{"formula": "TaMn6Al3As3", "sg": "P-6m2", "case": "-2.4% biaxial strain in the (0001) plane", "xc": "MACE-MPA-0 (machine-learned potential)", "volume [Å³/atom]": 13.5}
{"formula": "Hf3N2", "sg": "R3m", "xc": "DFT-PBE", "density [g/cm³]": 13.38, "mean distance to the nearest neighbour [Å]": 2.252, "lattice constant a [Å]": 3.190, "lattice constant c [Å]": 23.80, "mean distance from the Hf site to its first shell of neighbours [Å]": 2.271}
{"formula": "Ag3Pt", "sg": "Pm-3m", "xc": "SevenNet-l3i5 (machine-learned potential)", "lowest optical phonon at the zone centre (negative if imaginary) [cm⁻¹]": 113.0}
{"formula": "Al2YLaO6", "sg": "R32", "case": "[1-100], [0001] shear strain component = +1.8%", "xc": "DFT-PBE", "calculated smallest direct gap [eV]": 4.146}
{"formula": "Sn2BiAu", "sg": "P-3m1", "xc": "DFT-PBE", "remark": "doubtful: it includes the strain energy of another functional's geometry", "energy of formation [eV/atom]": -0.03}
{"formula": "SrLi4Se2F2", "sg": "P4/mmm", "xc": "HSE06+D3(BJ)", "calculated smallest direct gap [eV]": 2.461}
{"formula": "Bi4Se3", "sg": "R-3m", "xc": "DFT-PBEsol", "shear modulus (Hill average) [GPa]": 20.69, "Young's modulus (Hill average) [GPa]": 53.45, "elastic constant C11 [GPa]": 79.34, "elastic constant C12 [GPa]": 31.53, "elastic constant C13 [GPa]": 31.55, "elastic constant C33 [GPa]": 48.80}
{"formula": "CSi11", "sg": "P3m1", "xc": "DFT-r2SCAN", "energy of formation [eV/atom]": 0.18}
{"formula": "Cd2SSe", "sg": "P63mc", "case": "on the lattice of Hg2SSe", "xc": "PET-MAD-S 1.6 (machine-learned potential)", "remark": "without LO-TO splitting", "top optical phonon [cm-1]": 271}
{"formula": "Al8Te2Se3S3", "sg": "Cm", "case": "-2.25% biaxial strain in the (100) plane, other dimensions held", "xc": "r2SCAN+D3(BJ)", "mean electron mass [m_e]": 0.48}
{"formula": "CdI2", "case": "free-standing 2D crystal, biaxial strain ε∥ = -2%", "xc": "DFT-r2SCAN", "ionization energy [eV]": 6.53}
{"formula": "NaAlSi", "sg": "P4/nmm", "case": "+1% biaxial strain in the (110) plane", "xc": "DFT-PBE", "lowest optical phonon at the zone centre (negative if imaginary) [cm⁻¹]": 96.95}
{"formula": "FeVCl6", "case": "free-standing 2D crystal", "xc": "RPBE", "largest spin moment on one atom [μB]": 3.774}
{"formula": "CuAgSe", "sg": "P4/nmm", "xc": "DFT-PBE", "remark": "doubtful: it includes the strain energy of another functional's geometry", "energy of formation [eV/atom]": -0.02}
{"formula": "CaCO3", "sg": "R-3c", "case": "at a pressure of 5 GPa", "xc": "MACE-MPA-0 (machine-learned potential)", "lowest optical phonon at the zone centre (negative if imaginary) [cm⁻¹]": 92.34}
{"formula": "Mg3SeTe2", "sg": "Imm2", "xc": "HSE06+D3(BJ)", "calculated band gap [eV]": 3.00}
{"formula": "Ge4SSe2Te", "sg": "Pm", "case": "+2.25% biaxial strain in the (001) plane", "xc": "GW (G₀W₀@PBE)", "calculated smallest direct gap [eV]": 1.182}
{"formula": "Ca3BN3", "sg": "P4/mmm", "case": "uniaxially strained by +0.75% along [100]", "xc": "DFT-PBEsol", "volume [Å³/atom]": 14.4, "expt.": "unstrained Ca3BN3 (P4/mmm): volume = 14.78 Å³/atom (diffraction)"}
{"formula": "Nb2SrBaO6", "sg": "P4/mmm", "xc": "SevenNet-l3i5 (machine-learned potential)", "lowest optical phonon at the zone centre (negative if imaginary) [cm⁻¹]": 58.72}
{"formula": "Al2ScIn3N6", "sg": "Cm", "case": "keeping the In3GaAl2N6 lattice", "xc": "DFT-PBEsol", "calculated smallest direct gap [eV]": 1.224}
{"formula": "TiAuCs2F6", "sg": "Fm-3m", "case": "at a pressure of 3 GPa", "xc": "PET-OMat-S (machine-learned potential)", "volume [Å³/atom]": 19.7}
{"formula": "calcite-type FeBO3", "sg": "R-3c", "case": "uniaxially strained by +1.6% along [0001]", "xc": "DFT-PBEsol", "remark": "not the ground state", "volume [Å³/atom]": 9.0, "expt.": "unstrained FeBO3 (R-3c): volume = 8.95 Å³/atom (diffraction)"}
{"formula": "NbAs", "sg": "P6_3/mmc", "xc": "DFT-PBE", "density of states within about 0.2 eV of the Fermi level [states/eV per atom]": 0.415, "mean Fermi velocity [10⁵ m/s]": 3.149, "shear modulus (Hill average) [GPa]": 91.86, "Young's modulus (Hill average) [GPa]": 230.9, "energy relative to the I41md structure [meV/atom]": 56.78}
{"formula": "SnCdO2", "sg": "P4mm", "case": "at a pressure of 3 GPa", "xc": "PBEsol+D3", "volume [Å³/atom]": 15.0}